Simulation summary

Formula	Symmetry	Case	Theory	Remark	Result	experimental value
orthorhombic Cs1 P1 Pb1 S4	No. 62	-	r²SCAN+rVV10	-	density 4.30 g/cm3; decomposition energy ΔEd (compound minus competing phases) -50 meV/atom; E_coh 3.68 eV per atom	-
MoTeS	P-3m1	-	HSE	-	calculated Eg^dir 1.80 eV	-
(112)-oriented tetragonal Fe6 Rh1 Si1 surface	No. 123	-	r²SCAN	-	E_surf 2.2 J m⁻²	-
Ti3Si	P42/n	-	GGA-PBEsol	-	V/N 16 Å³/atom	-
monoclinic Cd1 Cu2 Ge1 S2 Te2	No. 5	temperature: 600, bands: hse06, carriers: holes, doping: 19	phonons at Γ and the response to a field (r²SCAN+rVV10)	-	DC dielectric constant specified in the AMSET settings 13.8; effective energy of the polar optical phonons 24 meV	-
(113)-oriented orthorhombic Au1 Ta2 surface	No. 69	-	r²SCAN	-	E_surf 2.2 J m⁻²	-
olivine-type CaCoGeO₄	-	-	r²SCAN+U	-	mean free path at which the normalized cumulative κph reaches 0.5 at 300 K in r²SCAN+U BTE calculations 43.1 nm; Γ_4ph/Γ_total of heat-carrying phonons at 300 K (r2SCAN+U, BTE) 4.4 %	-
Ag2MgSnS4	P-42m	-	DD-RSH-CAM with spin-orbit coupling	-	calculated DD-RSH-CAM direct–fundamental gap difference Eg,dir − Eg 0.00 eV	-
monoclinic Hf1 N6 Ta3	No. 11	-	Meep, on r²SCAN	-	365 nm extinction ratio as a wire-grid polarizer 21.0 dB; wire grid polarizer transmission (365 nm) 70 %	-
triclinic B1 Ba1 S3	No. 1	-	r²SCAN+rVV10	-	E_f -1.3 eV per atom	-
(001)-oriented monoclinic C4 Ca3 Rh1 surface	No. 12	-	PET-MAD, on structures that it relaxed and DFT didn't	on (001), O next to Ca, H to C	MLIP energy of adjacent coadsorbed H₂O fragments (MLIP-relaxed structures) -1.98 eV	-
wurtzite MgTe	No. 186	-	r²SCAN	-	r2SCAN-BTE phonon thermal conductivity at 300 K, maximised over all directions 18.24 W/(m K)	-
orthorhombic Cu₃AsS₄	-	-	HISS	-	calculated HISS band gap 1.39 eV; calculated Eg^dir − Eg (HISS) 0.02 eV	band gap = 1.24 eV
(001)-oriented tetragonal Ca2 Na5 surface	No. 139	-	r²SCAN	-	E_surf 0.2 J m⁻²	-
tetragonal Ga2 Sb1 Se4	No. 126	-	strained cells' levels (r²SCAN, without spin-orbit coupling)	-	deformation potential Ξ of the conduction band 1.5 eV	-
NaAg3Ga2	P6/mmm	(11-21) surface	r²SCAN	-	work function Φ 4.1 eV	-
CuZn2AlSe4	I-42m	-	r²SCAN	-	shear modulus 31 GPa; elastic modulus 80 GPa	-
KPt2Ge2	C2/c	-	r²SCAN	-	V/N 23 Å³/atom	-
orthorhombic Ir1 La2 Y1	No. 62	wavelength: 633, thickness: 10	GGA-PBEsol	-	minimum ħω_p over polarizations 2.09 eV; Ep,mid/Ep,max of the three principal plasma energies 0.98; reflectance R at λ = 633 nm 60 %; plasmonic quality factor −ε1/ε2 at 633 nm 0.35; CIE 1976 lightness (L*) 79; color coordinate a* 4	-
B1 SrS	-	-	r²SCAN+rVV10	-	E_f -2.5 eV per atom	formation enthalpy = -469 kJ/mol (293 K)
rhombohedral ordered Ga₀.₅Al₀.₅As₀.₅P₀.₅	No. 160	-	strained cells' levels (r²SCAN, without spin-orbit coupling)	-	DP constant for holes 3.5 eV	-
Rh2O3(II)-type Al₂O₃	-	-	HSE	-	V/N 8 Å³/atom	Al2O3 (R-3c): volume = 8.50 Å³/atom (diffraction)
AgScO2	P63/mmc	(21-30) surface	r²SCAN	-	E_surf 1.1 J m⁻²	-
chalcopyrite LiInSe₂	-	-	HSE	-	calculated band gap 2.6 eV	LiInSe2 (Pna21): band gap = 2.83 eV (298 K)
orthorhombic Mo1 O6 Rb1 Sb1	No. 46	-	an optimally tuned hybrid (PBE-based)	-	tuned short-range Hartree–Fock exchange fraction 25.1 %; spread Ω of the Wannier function used in the optimal tuning 0.94 Å²	-
orthorhombic Ga2 Ta1	No. 62	-	the Boltzmann equation for a metal (on r²SCAN's electron-phonon coupling, with PBEsol's spin-orbit correction)	-	electron MFP at 300 K (r²SCAN, incl. SOC correction if any) 6.1 nm; electron-phonon resistivity ρe-ph at T = 300 K 47.50 micro-ohm cm; r2SCAN resistivity of a square wire of width 8 nm at 300 K, including any spin-orbit correction 71.2 micro-ohm cm; electron transport relaxation time τtr at 300 K (Drude model, r2SCAN, incl. any SOC correction) 12.1 fs; resistivity anisotropy ρ_max/ρ_min (r2SCAN, with any spin-orbit correction) 1.63; electrical resistivity due to phonon scattering at 300 K in the direction of highest conductivity (r²SCAN plus any spin-orbit coupling correction) 40.76 micro-ohm cm	-
tetragonal Si1 Te1 Th1	No. 139	-	r²SCAN	-	E_f -1.0 eV per atom	-
tetragonal O5 S2 Ti2 Y2	No. 139	-	r²SCAN with independent particles and HSE06's gap, where absorption reaches 1 per μm	0.84 eV above the gap	absorption onset (α = 1 μm⁻¹) 2.80 eV	-
GaAlSbAs	R3m	-	r²SCAN+rVV10	-	V/N 26 Å³/atom	-
monoclinic Sb1 Sc3 Se2	No. 15	-	a learned potential, quasi-harmonic to first order, on a structure that the potential relaxed and DFT didn't	-	direction-averaged linear CTE at 300 K (MLIP) 12.6 ppm/°C; MLIP-predicted mean CLTE, 300 K to 1000 K 13.1 ppm/°C; Grüneisen γ (300 K, ML potential) 1.72; αV KT (300 K, ML potential) 3.11 MPa/K	-
tetragonal Ag1 Al1 Se4 Zn2	No. 121	-	HSE	-	calculated Eg^dir 2.16 eV; calculated Eg (with SOC) 2.08 eV; density 5.04 g/cm3; decomposition energy ΔEd (compound minus competing phases) 9 meV/atom	-
alpha-As	-	-	r²SCAN+D4	-	density 5.64 g/cm3; decomposition energy ΔEd (compound minus competing phases) 0 meV/atom; N(EF) 0.10 per eV per atom	density = 5.73 g/cm³ (grey, 293 K)